First-principles data

| Compound | Symmetry | System | Method | Remark | Result | expt. |
|---|---|---|---|---|---|---|
| Sc3Ru3BP2 (10-10) | P-62m, hexagonal | 22.6-Å-thick slab | HSE12s | doubtful: it includes the strain energy of another functional's geometry | surface energy 2.3 J/m² | - |
| La6Sn2NO | Fm-3m | Ga substituting for Sn, 1 in 8 | vdW-DF | doubtful: it includes the strain energy of another functional's geometry | substitution energy 0.7 eV | - |
| TeO3 (tellurium(VI) oxide) | R-3c, rhombohedral | Te-site P, 1/8 substitution | LDA | - | theoretical widest gap near the Fermi level 1.056 eV; theoretical gap between filled and empty levels 0.000 eV | undoped TeO3 (R-3c): optical gap = 3.1 eV (at an unstated temperature, by diffuse reflectance) |
| PbTi2O5 | Pmmn, orthorhombic | - | HSE06 | - | theoretical band gap 4.1 eV | - |
| RbLaMo2O8 | P4/nnc | - | r2SCAN | - | lattice constant a 6.376 Å; lattice constant c 9.696 Å | - |
| Ru2Pt2NiAl5 (110) | P4/mmm, tetragonal | 4.3-Å-thick slab | PBEsol | - | theoretical band gap 0.0 eV | - |
| Ti5Ni4P4 | P-1, triclinic | Ni-site Pt, 1/8 substitution | r2SCAN+rVV10 | - | substitution energy 0.3 eV | - |
| Ga2TeSe | P3m1 | sheet, 3 layers | PBEsol+D3(BJ) | - | cleavage energy 0.5 J/m² | - |
| Te (tellurium) | Pm-3m, cubic | (111)-oriented surface, 10.9-Å-thick slab | HSE06 | - | ionization potential 5.7 eV | Te (P3121): ionisation energy = 4.9 eV (photoemission threshold) |
| YPt3P | I4mm, tetragonal | neutral Pt vacancy (12-fold site), 25-atom simulation cell, with respect to the elemental phases | r2SCAN-L | doubtful: it includes the strain energy of another functional's geometry | formation energy 1.4 eV | - |
| Mo2SSe2Te | R3m, rhombohedral | - | r2SCAN+rVV10 | - | lattice constant a 3.329 Å; lattice constant c 39.38 Å | - |
| ZnMoO4 | P2/c | V substituting for Zn, 1 in 4 | r2SCAN | - | substitution energy -1.9 eV | - |
| Mg2InN | R-3m, rhombohedral | neutral In vacancy, simulation box of 28 atoms | optB88-vdW | - | density of states within about 0.4 eV of the Fermi level 0.264 states/eV per atom | - |
| Ru3CuAl2 | P-3m1, trigonal | - | SevenNet-0 (machine-learned potential) | without LO-TO splitting | highest zone-center phonon frequency 291 cm⁻¹ | - |
| TiRhSi | Pnma | (100) surface, 6.2 Å film | rev-vdW-DF2 | - | density of states within about 0.2 eV of the Fermi level 0.735 states/eV per atom | - |
| rutile tin(IV) oxide (101) | - | 10.7-Å-thick slab | SCAN | - | theoretical smallest direct gap 1.143 eV | bulk SnO2 (P42/mnm): band gap = 3.6 eV (300 K, optical) |